First-principles data

PBEsol run on ZrCr3Al2C2 [P3m1], V substituting for Cr (site 1 of 3), 1 in 12 finished: substitution energy = -0.68 eV
BLYP run on Hf3 N6 Ti2 Zr1 [P-1], neutral nitrogen vacancy (V_{N}) (next to 3 Hf, 1 Ti and 2 Zr), 24-atom cell, from the pure elements (remark: doubtful: it includes the strain energy of another functional's geometry) finished: defect formation enthalpy ΔHf = 3.38 eV
PBE run on S4 Sn1 Ti1 [P-3m1], substitutional bromine on the sulfur site (Br_{S}) (next to 3 Ti), under -1.2% of biaxial strain in the (0001) plane, 1 in 16 (remark: doubtful) finished: M_tot per cell = 0.000 μB, max. atomic spin moment ms = 0.000 μB
PBEsol run on Ge1 Si2 [Cm], neutral silicon vacancy (V_{Si}) (site 3 of 8), 24-atom cell finished: average outward displacement of the defect's nearest neighbors = -0.178 angstrom, maximum host-atom displacement = 0.366 angstrom
PBE+D3(BJ) run on antifluorite rubidium selenide(111) surface, 13.8 Å film finished: ionization potential (IP) = 2.95 eV
PBEsol run on rock salt cadmium oxide(001) surface, 16.5 Å film finished: density of states within about 0.2 eV of the Fermi energy = 0.051 states/eV per atom
PBE run on B27-titanium monoboride(010) surface, 6.1 Å film finished: density of states within about 0.2 eV of the Fermi energy = 0.672 states/eV per atom
revPBE run on Pb4 S3 Se1(10-10) surface [R-3m], 6.2 Å film finished: EA = 4.07 eV
PBE run on tetragonal SrTiO3 [I4/mcm] finished: cell length a = 5.550 angstrom, lattice parameter c = 7.888 angstrom, crystallographic density Dx = 5.016 g/cm³, mean NN distance = 2.108 angstrom, Sr–neighbour distance averaged over the 12 closest atoms = 2.782 angstrom; vs observed: a = 5.51, c = 7.798 Å (tetragonal, below 105 K); SrTiO3 (Pm-3m): density = 5.11 g/cm³ (theoretical full density)
PET-MAD-S 1.6 (machine-learned potential) run on BaS2 [Cmmm] finished: atomic volume = 30.0 Å³ per atom; vs observed: BaS2 (C2/c): volume = 29.04 Å³/atom (diffraction)
PBEsol run on A-type lutetium oxide finished: calculated minimum direct energy gap = 3.764 eV; vs observed: Lu2O3 (Ia-3): band gap = 5.5 eV (optical edge)
PBEsol run on Hf1 N3 Ti2(010) surface [C2/c], 4.6 Å film finished: surface energy = 3.12 J/m²
HSE06 run on Mg5 S4 Se1 [R3m] finished: calculated minimum direct energy gap = 3.759 eV
PBEsol run on epsilon-tantalum nitride(10-10) surface [P-62m], 12.0 Å film finished: surface energy = 2.99 J/m²
LDA run on LiGaSe2 [R3m], (11-20) surface, 10.1 Å film (remark: doubtful: it includes the strain energy of another functional's geometry) finished: surface energy = 0.35 J/m²
PBEsol run on Al1 Ga7 N8 [Cm] finished: cell length a = 21.37 angstrom, b lattice parameter = 3.173 angstrom, lattice parameter c = 5.493 angstrom, conventional unit cell angle β = 104.9 °
r2SCAN run on Al1 In1 N5 Sc3(010) surface [Imm2], 9.0 Å film finished: surface energy = 1.14 J/m²
SCAN run on InAs (indium arsenide), (110) surface slab, about 13 Å thick, with Sb for the outermost As finished: EA = 4.29 eV
PBE run on Hf1 O8 Sn1 Zn4 [F-43m] finished: incompressibility = 153 GPa
PBEsol run on antifluorite lithium sulfide(111) surface [Fm-3m], 16.4 Å film finished: calculated energy band gap = 3.41 eV
PBE run on Hf1 O8 Si2 Zr1 [I-4m2], substitutional germanium on the silicon site (Ge_{Si}) (site 2 of 2), 1 in 6 finished: calculated widest band gap in the vicinity of the Fermi level = 4.645 eV, calculated occupied-unoccupied gap = 4.645 eV
PBE run on FeSi-type osmium monosilicide(001) surface [P213], 4.8 Å film finished: mean NN distance = 2.445 angstrom, film thickness (nucleus to nucleus) = 3.380 angstrom, shortest interatomic distance = 2.413 angstrom
PBEsol run on Cd1 S1 Se4 Zn4(100) surface [Imm2], 8.0 Å film finished: ionization potential (IP) = 5.78 eV
PET-OMAD-S (machine-learned potential) run on C6 Hf3 Si1 Ti2 [P31m] finished: ΘD (elastic) = 431.8 K